Simulation summary

Al3 Ir1 Nb2 (P63/mmc, No. 194) by r²SCAN -> lattice parameter a 5.178 Å, c 7.985 Å, calculated density 8.221 g/cm^3, ⟨dNN⟩ 2.615 Å, smallest interatomic separation 2.508 Å
Zn3V2O8 (Cmce), Pb substituting for V, 1 in 4 by r²SCAN -> lattice parameter a 6.094 Å, cell parameter along the b axis 11.75 Å, c 8.373 Å, average distance from the dopant site to its 4 nearest neighbors 2.072 Å, volume change per atom 4.147 %
Mn1 Ta3 (P4/mmm, No. 123), substitutional Zr impurity at the Ta site (13-fold site), 1 out of 24 by r²SCAN -> lattice parameter a 3.129 Å, c 6.646 Å, average distance from the dopant site to its 13 nearest neighbors 2.926 Å, volume change per atom 0.686 %
ordered Rh2ZnSn0.5Si0.5 (P4/mmm, No. 123), substitutional Sb impurity at the Sn site, 1 out of 4 by r²SCAN -> lattice parameter a 4.122 Å, c 6.548 Å, average distance from the dopant site to its 14 nearest neighbors 2.861 Å, volume change per atom 0.106 %
ordered Mg0.5Hg0.5SiP2 (I-4, No. 82), substitutional Ag impurity at the Mg site, 1 out of 8 by r²SCAN -> lattice parameter a 5.676 Å, c 10.40 Å, average distance from the dopant site to its 4 nearest neighbors 2.486 Å, volume change per atom -0.224 %
Al1 Ga1 Ni1 O4 (Imma, No. 74), substitutional Sn impurity at the Ga site, 1 out of 4 by r²SCAN (remark: not the ground state) -> lattice parameter a 5.792 Å, cell parameter along the b axis 5.834 Å, c 8.291 Å, average distance from the dopant site to its 4 nearest neighbors 2.050 Å, volume change per atom 3.923 %
ordered Rb0.5K0.5ScS2 (P-6m2, No. 187) by r²SCAN -> lattice parameter a 3.834 Å, c 14.86 Å
vesignieite (BaH2Cu3V2O10) (C2/m, No. 12), substitutional P impurity at the O site (site 1 of 4), 1 out of 20 by r²SCAN (remark: not the ground state) -> lattice parameter a 10.44 Å, cell parameter along the b axis 6.004 Å, c 8.394 Å, average distance from the dopant site to its nearest neighbor 2.001 Å, volume change per atom 6.649 %
Ag3 Sr7 (P63mc, No. 186) by r²SCAN -> lattice parameter a 11.31 Å, c 7.351 Å
B1 Ir6 Sc2 (Fm-3m, No. 225) by r²SCAN -> lattice parameter a 8.011 Å [measured: a = 7.965 Å (ordered double perovskite boride (boron-vacancy ordered, K2PtCl6-type arrangement), X-ray diffraction)]
Ti7VC4 (R3m), Zr substituting for Ti (site 2 of 3), 14.3% Zr by r²SCAN -> lattice parameter a 6.140 Å, c 14.99 Å, average distance from the dopant site to its 3 nearest neighbors 2.259 Å, volume change per atom 4.269 %
tetradymite-type Sb2SeTe2 by r2SCAN+rVV10 -> lattice parameter a 4.204 Å, c 30.57 Å [measured: a = 4.178, c = 29.896 Å (rhombohedral tetradymite, 300 K, hexagonal setting, powder XRD)]
Co2 Ni1 Pd1 (P3m1, No. 156), substitutional Cu impurity at the Pd site (next to 3 Co and 9 Pd), 25% Cu substitution by r²SCAN -> lattice parameter a 2.557 Å, c 16.50 Å, average distance from the dopant site to its 12 nearest neighbors 2.582 Å, volume change per atom -2.017 %
Ge1 Hf2 Sb1 (P63/mmc, No. 194), substitutional Bi impurity at the Ge site, 1 out of 8 by r²SCAN -> lattice parameter a 3.965 Å, c 13.16 Å, average distance from the dopant site to its 6 nearest neighbors 2.884 Å, volume change per atom 1.772 %
Ga2 Pd1 Y2 (C2/m, No. 12) by r²SCAN -> lattice parameter a 10.62 Å, cell parameter along the b axis 4.315 Å, c 10.53 Å, calculated density 6.561 g/cm^3, ⟨dNN⟩ 2.757 Å, conventional-cell β 117.3 deg
Ca1 Fe1 Mn1 Si2 (I-4m2, No. 119), substitutional Cr impurity at the Fe site, 1 out of 5 by r²SCAN -> lattice parameter a 3.906 Å, c 10.55 Å, average distance from the dopant site to its 4 nearest neighbors 2.411 Å, volume change per atom 1.821 %
Ga1 O3 Si1 (P-31m, No. 162) by HSE -> lattice parameter a 4.653 Å, c 6.105 Å, calculated density 4.230 g/cm^3, ⟨dNN⟩ 1.800 Å, smallest interatomic separation 1.773 Å
Ga1 Si3 Sr4 (Pmm2, No. 25), substitutional Ge impurity at the Si site (site 1 of 3), 1 out of 12 by r²SCAN -> lattice parameter a 4.159 Å, cell parameter along the b axis 4.787 Å, c 11.51 Å, average distance from the dopant site to its 2 nearest neighbors 2.587 Å, volume change per atom 0.238 %
bismuth tantalate (Cm, No. 8) by HSE -> lattice parameter a 11.82 Å, cell parameter along the b axis 3.921 Å, c 3.977 Å, calculated density 8.210 g/cm^3, ⟨dNN⟩ 1.959 Å, conventional-cell β 94.79 deg [measured: BiTaO4 (phase not stated): density = 9.149 g/cm³ (from XRD lattice parameters)]
pentavanadium octasulfide (C2/m, No. 12), substitutional Au impurity at the S site (site 2 of 3), 1 out of 16 by r²SCAN -> lattice parameter a 11.33 Å, cell parameter along the b axis 6.950 Å, c 8.059 Å, average distance from the dopant site to its 3 nearest neighbors 2.685 Å, volume change per atom 4.495 %
Al1 As2 B1 (R3m, No. 160) by r²SCAN -> lattice parameter a 3.695 Å, c 36.97 Å, calculated density 4.277 g/cm^3, ⟨dNN⟩ 2.197 Å, smallest interatomic separation 2.066 Å
ordered W0.5Mo0.5STe, 2D slab by HSE -> lattice parameter a 3.332 Å, cell parameter along the b axis 5.773 Å, height difference Δz between the highest and lowest atoms 3.353 Å
Ag1 Ca1 F1 Te1 (P4/nmm, No. 129) by r²SCAN -> lattice parameter a 4.152 Å, c 9.678 Å, calculated density 5.862 g/cm^3, ⟨dNN⟩ 2.654 Å, average nearest-neighbor distance around Ag (CN = 8) 2.919 Å
Rb2IrO2F4 (C2/m) by r²SCAN -> lattice parameter a 10.21 Å, cell parameter along the b axis 6.038 Å, c 4.786 Å, calculated density 5.303 g/cm^3, ⟨dNN⟩ 2.124 Å, conventional-cell β 91.12 deg